GaRh2Mn (Fm-3m, #225)
functional: DFT-LDA
net moment: 1.01 μB per atom

SnTi2 (P-62m, #189)
functional: DFT (PBEsol)
resistivity times mean free path, ρλ (along c): 25.28 10⁻¹⁶ Ω m²

PbAlRe (P4/nmm, #129)
functional: LAK
density of states within about 0.2 eV of the Fermi level: 0.536 states/eV per atom

Li6NI3 (P-3m1, #164)
functional: DFT (PBEsol)
volume: 19.3 Å³ per atom

Ti3C2N (P-3m1), +1.6% uniaxial strain along [1-100]
functional: SevenNet-l3i5 (machine-learned potential)
lowest optical phonon at the zone centre (negative if imaginary): 171.7 cm⁻¹

HP1-SiS2 (P21/c), +1.6% uniaxial strain along [010]
functional: rVV10
volume: 23.2 Å³ per atom
measured: unstrained SiS2 (I-42d): volume = 21.34 Å³/atom (diffraction)

Ag2CuLu3O6 (C2/m, #12)
functional: DFT (PBEsol)
energy of formation: -2.30 eV per atom

SrGeP2O8 (C2/m, #12), -0.5% axial strain in the [010] direction
functional: DFT (PBEsol)
calculated smallest direct gap: 4.464 eV

Ta2WMoC4 (P3m1)
functional: r2SCAN meta-GGA
calculated band gap: 0.00 eV

hexagonal WSi2 (P6222), +1.6% uniaxial strain along [11-20]
functional: DFT-LDA
volume: 13.3 Å³ per atom
measured: unstrained WSi2 (I4/mmm): volume = 13.48 Å³/atom (diffraction)

Pt5Ta (C2/m, #12), (001) in-plane biaxial strain of +3%, no out-of-plane cell relaxation
functional: DFT (PBEsol)
lowest optical phonon at the zone centre (negative if imaginary): 85.14 cm⁻¹

chalcopyrite ZnSiSb2
functional: r2SCAN meta-GGA
volume: 27.5 Å³ per atom

chalcopyrite SnZnAs2 (I-42d, #122), -2.4% axial strain in the [001] direction
functional: HSE06 hybrid DFT
calculated smallest direct gap: 0.605 eV
energy relative to the unstrained cell: 2.875 meV/atom
uniaxial stress, positive in tension: -1.482 GPa
measured: unstrained SnZnAs2 (I-42d): band gap = 0.7 eV

NiPtIrHf (Pmmm, #47)
functional: DFT-LDA
energy of formation: -0.85 eV per atom

CuIrBa2 (R3m, #160), under 1 GPa pressure
functional: DFT (PBEsol)
volume: 31.9 Å³ per atom

Cu8Co (I4/mmm, #139)
functional: EAM (force field)
remark: without LO-TO splitting
top optical phonon: 246 cm⁻¹

HfCo2Au (P4/mmm)
functional: rSCAN
density of states within about 0.4 eV of the Fermi level: 0.413 states/eV per atom
spin polarisation near the Fermi level: -55.00 %
largest spin moment on one atom: 0.777 μB

SrBrI (P4/nmm, #129)
functional: HSE06 hybrid DFT
calculated smallest direct gap: 4.782 eV
measured: SrBrI (Pnma): optical gap = 5.7 eV (78 K)

Mg2GeSe4 (I-42m, #121)
functional: DFT-LDA
remark: doubtful
hole mass (harmonic mean over directions): 1.156 m_e

BiFrF6 (R-3, #148)
functional: SOGGA
bulk modulus: 11 GPa

AgYSrSe3 (Cmcm, #63)
functional: r2SCAN+rVV10
energy of formation: -1.76 eV per atom

Sn7S3Se4 (R3m)
functional: optPBE-vdW
remark: doubtful: it includes the strain energy of another functional's geometry
energy of formation: -0.48 eV per atom

NbTaNa2O6 (Imm2, #44)
functional: DFT (PBEsol)
calculated band gap: 2.15 eV

ordered Sn0.5Si0.125Ge0.375 (R3m, #160)
functional: MACE-MPA-0 (machine-learned potential)
energy of formation: 0.09 eV per atom

Al3P2As (P3m1, #156), +1.5% axial strain in the [1-100] direction
functional: DFT (PBEsol)
volume: 21.4 Å³ per atom

Sc2S2Te (Immm, #71), (100)-plane biaxial strain: +4.5%
functional: evGW0@PBEsol
calculated smallest direct gap: 2.758 eV

ZrTi2Ag3Zn3In3 (Cmm2)
functional: DFT (PBEsol)
volume: 17.4 Å³ per atom

Ni2Si (P-62m, #189)
functional: DFT (PBEsol)
density of states within about 0.2 eV of the Fermi level: 0.402 states/eV per atom

Mo2ScInO8 (P-3m1, #164), with the lattice vectors of InAlMo2O8
functional: r2SCAN meta-GGA
lowest optical phonon at the zone centre (negative if imaginary): -108.0 cm⁻¹
mean electronic relative permittivity: 3.971
long-wavelength refractive index (mean over directions): 1.993
birefringence (extraordinary less ordinary index): -0.101

Rb4HI3 (Pm-3m)
functional: DD-PBE0
calculated band gap: 5.01 eV

La2Zn3Hg3Si2 (C2)
functional: r2SCAN meta-GGA
mean distance from Zn to its 4 nearest neighbours: 2.577 Å
mean distance from Hg to its 4 nearest neighbours: 2.720 Å

GaYF6 (Fm-3m, #225), (001)-plane biaxial strain: -2%
functional: HSE06 hybrid DFT
calculated smallest direct gap: 9.190 eV